{"compound": "Sc8In2Ga2ON11", "space_group": "Cm", "method": "HSE06 hybrid DFT", "remark": "doubtful: the k-mesh, or the interpolation on it, may be too coarse", "theoretical width of the largest electronic gap close to EF [eV]": 1.973}
{"compound": "BaSrTi2Sn4O12", "space_group": "I4mm", "method": "DFT (PBEsol)", "hole effective mass (harmonic mean over directions) [m₀]": 0.864}
{"compound": "PtNi3 (100) surface", "space_group": "I4/mmm", "system": "7.2 Å thick film", "method": "optB88-vdW", "N(E) within ~0.2 eV of EF [states/eV per atom]": 1.730, "spin polarization around the Fermi energy [%]": -70.16, "largest local magnetic moment (spin contribution) [Bohr magnetons]": 0.723}
{"compound": "Ta3Nb2C2N3", "space_group": "P3m1", "system": "point defect Ru_Ta (site 1 of 3), 1 of 12 replaced", "method": "DFT (PBEsol)", "substitution energy [eV]": 1.3}
{"compound": "sodium yttrium pyrophosphate", "space_group": "P21", "method": "HSE06 hybrid DFT", "theoretical width of the largest electronic gap close to EF [eV]": 7.157, "theoretical E_gap (HOMO-LUMO) [eV]": 7.157}
{"compound": "Au3Ag", "space_group": "Pmm2", "system": "neutral point defect Va_Ag, 32-atom supercell, Ag-rich conditions", "method": "r2SCAN meta-GGA", "formation enthalpy [eV]": 0.7}
{"compound": "LaAuIn (010) surface", "space_group": "Pnma", "system": "9.6 Å thick film", "method": "r2SCAN meta-GGA", "ionisation energy [eV]": 3.6}
{"compound": "ScMn6Sn6", "space_group": "P6/mmm", "experiment": "ordered moment = 2.19 μB (for Mn, 2 K, neutron diffraction)", "method": "BEEF-vdW", "largest local magnetic moment (spin contribution) [Bohr magnetons]": 2.277}
{"compound": "Mg4HfZrPb2", "space_group": "P4/mmm", "method": "rMGGAC", "N(E) within ~0.4 eV of EF [states/eV per atom]": 0.428}
{"compound": "Cu2SiSe4 (101) surface", "space_group": "I-42m", "system": "14.2 Å thick film", "method": "DFT (PBEsol)", "surface energy γ [J m-2]": 0.3}
{"compound": "Sn2HgBi2 (001) surface", "space_group": "P-1", "system": "11.5 Å thick film", "method": "HSE12", "remark": "doubtful: it includes the strain energy of another functional's geometry", "surface energy γ [J m-2]": 0.4}
{"compound": "Sn3GeSi2N8", "space_group": "R3m", "system": "point defect As_N (next to 2 Si and 2 Sn), 1 of 16 replaced", "method": "r2SCAN meta-GGA", "substitution energy [eV]": 3.2}